Computed values

r2SCAN gives Yb<sub>2</sub>Eu<sub>2</sub>Bi<sub>2</sub>O (#139) (biaxially strained by +3% in the (001) plane) (remark: 4f moments left out) a magnetic moment per atom of 2.00 μB per atom. LDA predicts that U<sub>2</sub>Rh<sub>2</sub>In (#127) has a magnetic moment per atom of 0.41 μB per atom. OFR2 gives Fe<sub>7</sub>SnAl<sub>4</sub> (#164) a magnetic moment per atom of 1.10 μB per atom. r2SCAN predicts that MoCo<sub>5</sub> (#65) (cell parameters taken from FeCo<sub>5</sub>) has a magnetic moment per atom of 1.05 μB per atom. vdW-DF-cx predicts that HfMn<sub>2</sub>Ga<sub>5</sub> (#139) (ferromagnetic) has a magnetic moment per atom of 0.63 μB per atom. PBEsol predicts that MnAu<sub>2</sub>Ag<sub>6</sub> (#2) (uniaxial strain ∥ [100]: +1%) has a magnetic moment per atom of 0.47 μB per atom. N12 gives BaPrAlO4 (Fmm2) (remark: doubtful: it relaxed to a cell whose proportions differ from the given one's by over 8%) a magnetic moment per atom of 0.29 μB per atom. Experimentally, unstrained Fe3Si (Fm-3m) has a net moment of 1.2 μB/atom (roughly). LDA predicts that gupeiite (triiron silicide) (uniaxial strain ∥ [111]: -4.5%) has a magnetic moment per atom of 0.99 μB per atom. r2SCAN predicts that KGdTe2 (R-3m) (+1% uniaxial strain along [1-100]) has a magnetic moment per atom of 1.75 μB per atom. PBEsol predicts that La<sub>2</sub>CoCuO<sub>6</sub> (#148) has a magnetic moment per atom of 0.20 μB per atom. HSE06 predicts that SrNiF<sub>4</sub> (#63) has a magnetic moment per atom of 0.33 μB per atom. r2SCAN predicts that Fe<sub>6</sub>BGe<sub>2</sub> (#189) has a magnetic moment per atom of 1.53 μB per atom. PBEsol predicts that ZrNb3FeN5 (Imm2) has a magnetic moment per atom of 0.24 μB per atom. r2SCAN+SOC predicts that molybdenum iron boride (#127) has a magnetic moment per atom of 0.47 μB per atom. v2-sregTM gives Ba<sub>2</sub>RuFeO<sub>6</sub> (#225) (+1.5% strain along [111], no Poisson relaxation) a magnetic moment per atom of 0.77 μB per atom. r2SCAN predicts that LiCr<sub>2</sub>IO<sub>6</sub> (#146) has a magnetic moment per atom of 0.00 μB per atom. v2-sregTM gives In<sub>5</sub>MnPt<sub>6</sub> (#71) a magnetic moment per atom of 0.37 μB per atom. PBEsol predicts that Co2RhAl (P4/mmm) has a magnetic moment per atom of 0.85 μB per atom. LDA gives Fe2ZnSi (P4/mmm) (+3% uniaxial strain along [001]) a magnetic moment per atom of 0.33 μB per atom. HSE06+D3(BJ) predicts that V<sub>2</sub>Pt<sub>3</sub>S<sub>4</sub>Se<sub>6</sub> (#156) (+1.5% biaxial strain parallel to (0001), zero out-of-plane strain) has a magnetic moment per atom of 0.14 μB per atom. r2SCAN predicts that RaCr2Bi2 (I4/mmm) (-1% biaxial strain in the (110) plane) has a magnetic moment per atom of 0.00 μB per atom. WC gives manganese tetraboride (#71) a magnetic moment per atom of 0.11 μB per atom. BLYP predicts that NaLi<sub>2</sub>MoF<sub>6</sub> (#148) has a magnetic moment per atom of 0.30 μB per atom. As measured, LaFeO3 (orthorhombic perovskite, Pnma) has a saturation moment per atom of 0.0088 μB (single crystal, in a saturating field, weak ferromagnetic moment of canted antiferromagnet, bulk). PBEsol+U gives lanthanum iron oxide (#74) a magnetic moment per atom of 0.00 μB per atom. r2SCAN gives MnCo<sub>3</sub>Ga<sub>2</sub> (#164) (at 3 gigapascals) a magnetic moment per atom of 0.81 μB per atom. r2SCAN gives Ta<sub>2</sub>MnCuPt<sub>12</sub> (#139) (biaxially strained by +0.5% in the (001) plane) a magnetic moment per atom of 0.31 μB per atom. In the lab, unstrained NbCo2Al (L2_1, Fm-3m) shows a saturation moment per atom of 0.338 μB. LDA gives Heusler NbCo2Al (Fm-3m) (-1.5% uniaxial strain along [001], other dimensions held) a magnetic moment per atom of 0.42 μB per atom. PBEsol predicts that Fe<sub>6</sub>InSb (#123) has a magnetic moment per atom of 1.65 μB per atom. r2SCAN gives ZnNiO<sub>2</sub> (#160) (parallel spins) a magnetic moment per atom of 0.50 μB per atom. PBEsol+SOC gives CrNi<sub>6</sub>Al (#123) a magnetic moment per atom of 0.14 μB per atom. rev-vdW-DF2 predicts that FeCo<sub>5</sub>Ga<sub>2</sub> (#139) (uniaxial strain ∥ [100]: +2%) has a magnetic moment per atom of 1.11 μB per atom. r2SCAN predicts that CrNbO<sub>3</sub> (#167) has a magnetic moment per atom of 1.00 μB per atom.